CsFePdF6 in #47
functional: r²SCAN+U
ΔHf: -2.29 eV/atom

Zr3O in #162
functional: DFT (r2SCAN)
ΔHf: -1.47 eV/atom

Th(PO4)F in #11
functional: DFT (r2SCAN)
ΔHf: -3.42 eV/atom

cubic cesium antimonide in #225, ISPIN = 1
functional: DFT (PBE)
ΔHf: -0.34 eV/atom

Li2CuP in P63/mmc
functional: DFT (r2SCAN)
ΔHf: -0.64 eV/atom

ErSCl in Pmmn
functional: DFT (PBE)
ΔHf: -2.22 eV/atom

CsCoHfI7 in #160
functional: DFT (PBE)
ΔHf: -0.76 eV/atom

Y5Bi3 in #139
functional: r²SCAN+rVV10
ΔHf: -0.86 eV/atom

La13Ni2Al4 in #71
functional: DFT (r2SCAN)
ΔHf: -0.16 eV/atom

SrCrMoO7 in #39
functional: DFT (r2SCAN)
ΔHf: -2.32 eV/atom

Pd2Cu4Sn in #129
functional: DFT (r2SCAN)
ΔHf: -0.15 eV/atom

ScCr2B4 in Immm, no spin
functional: DFT (r2SCAN)
ΔHf: -0.52 eV/atom

Lu3Ta2O9(OH) in Cc
functional: r²SCANh
ΔHf: -3.33 eV/atom

TaVO3(OH) in P21
functional: r²SCAN+rVV10
ΔHf: -2.49 eV/atom

LiGeIrO4 in Imma
functional: DFT (PBEsol)
ΔHf: -1.47 eV/atom

BiPd2O4 in #131
functional: DFT (PBE)
ΔHf: -0.64 eV/atom

potassium ferrite in #146
functional: r²SCAN+U
ΔHf: -1.72 eV/atom
measured: KFeO2 (Pbca): formation enthalpy -691 kJ/mol, or -1.79 eV/atom (298 K, thermochemical tables)

Co2PdCl6 in #164
functional: r²SCAN+U
ΔHf: -0.91 eV/atom

LuZr2Ga3 in #63
functional: DFT (r2SCAN)
ΔHf: -0.69 eV/atom

Si2B15O13S9 in #2
functional: r²SCAN+rVV10
ΔHf: -1.65 eV/atom

Ti2Cl in #166
functional: r²SCAN+rVV10
ΔHf: -0.90 eV/atom

CsBiS2 in #14
functional: DFT (r2SCAN)
ΔHf: -0.87 eV/atom

MgCu3Au6 in #123
functional: DFT (r2SCAN)
ΔHf: -0.19 eV/atom

Ag2AsCl5 in #2
functional: DFT (r2SCAN)
ΔHf: -0.70 eV/atom